DFT results

DFT-PBE gives HfZr3O8 (space group I-42m) a calculated band gap of 4.13 eV.
DFT-PBE gives tetragonal LaZnO2 (space group P4/mmm, #123) a calculated band gap of 0.00 eV.
hybrid DFT (HSE06) gives tetragonal WTeMo2O12 (space group P4, #75) a calculated band gap of 1.79 eV.
DFT-PBE gives the (1 0 0) surface of tetragonal LiCu2P2 (space group I4/mmm, #139) (thickness t = 3.9 Å) a calculated band gap of 0.00 eV.
DFT-PBEsol predicts that cubic NaH (space group Fm-3m, #225) has a calculated band gap of 3.62 eV.
hybrid DFT (HSE06) predicts that a (001) film of PbS (ca. 15 Å thick, outermost lead exchanged for zinc) (remark: doubtful: so small a gap may close between the k-points) has a calculated band gap of 0.07 eV.
DFT (LDA) gives In2AlN3 (space group Cmc21) a calculated band gap of 1.01 eV.
HSE06@PBE gives the (11-20) surface of trigonal Zn2PI (space group P3m1, #156) (thickness t = 8.1 Å) a calculated band gap of 2.83 eV.
Experimentally, SnO2 (Pbcn) has a band gap of 3.74 eV (film, optical transmission). DFT (r2SCAN) gives the (0 0 1) surface of α-PbO2-type SnO2 (space group Pbcn, #60) (thickness t = 13.1 Å) a calculated band gap of 1.09 eV.
In the lab, bulk Nb (Im-3m) shows a band gap of 0 eV (a metal, no gap). r2SCAN+SOC gives the (0 0 1) surface of Nb (thickness t = 4.9 Å) a calculated band gap of 0.00 eV.
Experimentally, Rb3Sb (cubic, Li3Bi type, Fm-3m) has a band gap of 1.0 eV (p-type). HSE06@PBE predicts that the (0001) surface of hexagonal Rb3Sb (space group P63/mmc, #194) (thickness t = 11.1 Å) has a calculated band gap of 0.75 eV.
In experiments on GaP (wurtzite, P63mc), the band gap is 2.13 eV (nanostructure, 4 K). DFT (LDA) gives the (10-10) surface of wurtzite GaP (space group P63mc) (9.9 Å film) a calculated band gap of 1.27 eV.